When InScYN₃ in I4mm, #107 is calculated with DFT-LDA, the average electron effective mass is 0.27 m_e. We ran DFT (PBE) on AlGaInAs₃ in Cm, #8 (remark: without LO-TO splitting) and found that its maximum zone-center phonon frequency (no LO-TO splitting) is 337 cm-1. We ran PBE+SOC on fcc Cd and found that its electronic density of states near the Fermi level (within about 0.2 eV) is 0.393 states/eV per atom. When Mg₂GeSnN₄ in Pc, #7 is calculated with HSE06@PBE, the calculated band-gap energy is 2.8 eV. When Sb substituting for Si in β-Si3N4 in P63/m (1 in 12) is calculated with DFT (PBEsol) (remark: doubtful: it includes the strain energy of another functional's geometry), the substitutional energy is 7.3 eV. We ran PET-OMAD-S (machine-learned potential) on Sr_La in La in I4/mmm, #139 (1 in 36) (remark: doubtful: it relaxed to a cell whose proportions differ from the given one's by over 8%) and found that its substitutional energy is -0.5 eV. When Al₂LuLaO₆ in R3, #146 is calculated with vdW-DF-C09, the calculated band-gap energy is 4.9 eV. When a 2D slab of ordered In₀.₅Ga₀.₅S in R3m, #160 (3 layers) is calculated with SCAN, the hole eff. mass (directional harmonic avg.) is 4.240 m_e. When Vac_H⁰ in V₂H in I4₁/amd, #141 (24-atom cell) is calculated with r2SCAN meta-GGA, the electronic density of states near the Fermi level (within about 0.4 eV) is 0.734 states/eV per atom. When S_Se⁰ (site 3 of 3) in Pt₄S₄Se₃Te in P1, #1 (24-atom cell) is calculated with rev-vdW-DF2, the electronic density of states near the Fermi level (within about 0.4 eV) is 0.211 states/eV per atom. We ran r²SCAN+rVV10 on a (010)-oriented surface of In₂Sc₂YN₅ in Imm2, #44 (9.2 Å film) and found that its γ_surf is 1.3 J/m2. When a neutral As vacancy in GaAl3AsSb3 in R3m (32-atom cell) is calculated with r2SCAN meta-GGA, the calculated HOMO-LUMO gap is 0.000 eV. We ran r2SCAN meta-GGA on a (001) slab of NiSi (about 14 Å thick) and found that its electronic density of states near the Fermi level (within about 0.2 eV) is 0.385 states/eV per atom. When a neutral P vacancy (next to 1 Al and 3 Ga) in GaAlP2 in Pmn21 (under +1.5% of biaxial strain in the (001) plane, 32-atom cell, from the pure elements) is calculated with r2SCAN meta-GGA (remark: doubtful: it includes the strain energy of another functional's geometry), the E_f is 4.2 eV. In the lab, CdS (F-43m) shows a volume of 24.81 Å³/atom (diffraction). We ran DFT (PBEsol) on NaCl-type CdS and found that its mean atomic volume is 20 Å³ per atom. When Ge_Te⁰ (site 1 of 4) in SnGe₄STe₄ in Cm, #8 (30-atom cell, from the pure elements) is calculated with r2SCAN meta-GGA (remark: doubtful: it includes the strain energy of another functional's geometry), the E_f is 1.8 eV. We ran DFT (PBEsol) on the (010) surface of Na2AgIn3S6 in C2/m (17.0 Å film) and found that its electron affinity χ is 3.8 eV. When Sn₂CuCo in P-3m1, #164 is calculated with DFT (PBEsol), the elastic stiffness coefficient c33 is 187.6 GPa, the elastic stiffness coefficient c44 is 70.08 GPa and the Hill-averaged Poisson ratio is 0.319. We ran r2SCAN meta-GGA on a (110)-oriented surface of tetragonal rutile SnO₂ (10.1 Å film) and found that its γ_surf is 1.4 J/m2. When the (110) surface of SnSe2 in I-42d (13.4 Å film) is calculated with PW91 (remark: doubtful: it includes the strain energy of another functional's geometry), the γ_surf is 0.4 J/m2. When VHfS₄ in P2/m, #10 is calculated with DFT (PBE), the electronic density of states near the Fermi level (within about 0.2 eV) is 0.442 states/eV per atom, the electron spin polarization in an energy window around E_F is 89.29 % and the maximum site-projected spin moment is 1.308 Bohr magnetons. We ran PW91 on Nᵢ⁰ in ScN in I4/mmm, #139 (under -3% of biaxial strain in the (001) plane, 32-atom cell) and found that its cell spin magnetic moment is 1.074 Bohr magnetons and its maximum site-projected spin moment is 0.260 Bohr magnetons. We ran PBE+D3 on In2TeSe in R3m (remark: doubtful) and found that its isotropic shear modulus μ (Hill approximation) is 12.44 GPa, its Hill Young's modulus E_H is 32.09 GPa, its elastic stiffness coefficient c11 is 55.18 GPa, its elastic stiffness coefficient c12 is 17.88 GPa, its elastic stiffness coefficient c13 is 13.42 GPa and its elastic stiffness coefficient c33 is 35.31 GPa. We ran DFT (PBEsol) on CoPtGeSi in P21 and found that its mean atomic volume is 13 Å³ per atom. We ran WC on a (100)-oriented surface of γ-P₃N₅ (3.9 Å film) and found that its valence band maximum below the vacuum level is 4.8 eV. We ran RPBE on V_Ga⁰ (next to 1 N and 3 P) in AlGaNP in P3m1, #156 (under -1% of biaxial strain in the (0001) plane (on the ordered crystal's own axes), 32-atom cell, from the pure elements) (remark: doubtful: it includes the strain energy of another functional's geometry) and found that its E_f is -1.8 eV. When a (001) slab of FeNi (about 9 Å thick ({10-10} on the underlying hexagonal axes), with Cu for the outermost Fe) is calculated with DFT (PBEsol), the average nearest-neighbor distance is 2.447 Å, the distance between the outermost atomic planes is 6.987 Å and the substituent–host nearest-neighbor distance in the film is 2.439 Å. When Zr₂HfN₄ in Imma, #74 is calculated with PET-MAD-S 1.6 (machine-learned potential), the formation energy per atom is -1.9 eV atom⁻¹. We ran CHGNet 0.3.0 (machine-learned potential) on a (11-20)-oriented surface of α-GaCuO₂ (5.9 Å film) and found that its γ_surf is 0.6 J/m2. We ran DFT (PBE) on Ti2GeO6 in C2 and found that its enthalpy of mixing ΔH_mix from the P3121 end members GeO₂ and TiO₂ is -1.061 meV per atom. We ran GFN1-xTB (tight binding) on ordered WS₀.₅Se₁.₅ in P3m1, #156 and found that its calculated largest energy gap near the Fermi level is 1.399 eV and its calculated HOMO-LUMO gap is 1.399 eV. When a 2D slab of 2H beta-GaSe (2 layers) is calculated with r²SCAN+D4, the hole eff. mass (directional harmonic avg.) is 2.033 m_e.